Calculations on PdCuZn4 [C2/m] with HSE yield an E_form of -0.3 eV/atom. Calculations on trigonal MoRuIrO6 [P3m1, trigonal] with DFT-LDA (remark: doubtful: it includes the strain energy of another functional's geometry) yield an E_form of -1.4 eV/atom. Calculations on AuCl3 [P21/c] (+2.25% biaxial strain in the (001) plane, other dimensions held) with rMS-RPBEl yield a strong optical absorption onset E_onset at 10 μm⁻¹ of 1.999 eV, a reflectance at 589 nm of 25.66 %, an index of refraction at 589 nm of 2.835, a k at 589 nm of 0.741, an index of refraction at 193 nm of 1.590 and a k at 193 nm of 0.435. With HSE, we obtain for orthorhombic scandium orthoniobate [Cmmm, orthorhombic] (under uniaxial strain of -0.8% in the [100] direction) a theoretical electronic band gap of 3.7 eV. In the lab, unstrained ScNbO4 (monoclinic wolframite-type, P2/c) shows a band gap of 4.8 eV (powder, UV-vis diffuse reflectance). Calculations on tetragonal PbB2Te4 [I422, tetragonal] with GGA-PBEsol yield an E_form of 0.1 eV/atom. With DFT-LDA, we obtain for tetragonal TaVSi2As2 [P4mm, tetragonal] (+3.6% (110) biaxial strain) an atomic volume of 15 Å³/atom. With r²SCAN, we obtain for rhombohedral BaNiBr6 [R-3m, rhombohedral] a mean density of states in a window of roughly ±0.2 eV centred on EF of 0.311 states/eV per atom. With HSE, we obtain for rhombohedral TlZnCdBO3Cl2 [R3, rhombohedral] (pressurized to 0.5 GPa) a unit cell dimension a of 5.103 angstrom, a cell parameter along the c axis of 27.61 angstrom, a mass per unit volume of 4.096 g/cm³, a ⟨dNN⟩ of 1.955 angstrom and an average distance from the Tl site to its 6 nearest neighbors of 3.266 angstrom. With rev-vdW-DF2, we obtain for monoclinic ZrPtS3Se [Pm, monoclinic] a strong optical absorption onset E_onset at 10 μm⁻¹ of 1.329 eV, a reflectance at 589 nm of 42.73 %, an index of refraction at 589 nm of 3.671, a k at 589 nm of 1.955, an index of refraction at 193 nm of 1.636 and a k at 193 nm of 1.728. With r²SCAN, we obtain for hexagonal ScAuAl [P-62m, hexagonal] a mass per unit volume of 8.100 g/cm³, a ⟨dNN⟩ of 2.727 angstrom, a unit cell dimension a of 7.282 angstrom, a cell parameter along the c axis of 3.602 angstrom and an average distance from the Al site to its 10 nearest neighbors of 2.932 angstrom. With r²SCAN, we obtain for WNi2Si3 [Pmc21] (-0.75% biaxial strain in the (100) plane) a mean density of states in a window of roughly ±0.4 eV centred on EF of 0.224 states/eV per atom, a strain energy per atom of 1.357 meV atom⁻¹ and a direction-averaged in-plane stress σip (positive for tension) of -2.205 GPa. Calculations on CaPb4S5 [I4/m] with PET-OMat-S (machine-learned potential) (remark: without LO-TO splitting) yield a highest Γ-point phonon frequency of 211 1/cm. Calculations on wurtzite MgS [P63mc] with HSE yield a mass per unit volume of 2.063 g/cm³, a ⟨dNN⟩ of 2.450 angstrom, a unit cell dimension a of 4.031 angstrom, a cell parameter along the c axis of 6.450 angstrom and a minimum distance from Mg to any other atom of 2.450 angstrom. Experimentally, MgS (cubic, Fm-3m) has a density of 2.68 g/cm³ (298 K). Calculations on monoclinic C6Br4S4 [P2_1/c, monoclinic] with HSE06+D3(BJ) yield a theoretical direct gap Eg,dir of 2.067 eV and a harmonic mean of the directional hole effective masses of 1.182 m₀. With B3PW91, we obtain for ScB3N4 [P-43m] (P-42m order) (remark: doubtful: it includes the strain energy of another functional's geometry) a relative energy vs. P-43m ordering of -0.001 meV atom⁻¹. Calculations on Hf5Zn2Al [I4/mmm] with optB88-vdW yield a mean density of states in a window of roughly ±0.2 eV centred on EF of 0.843 states/eV per atom.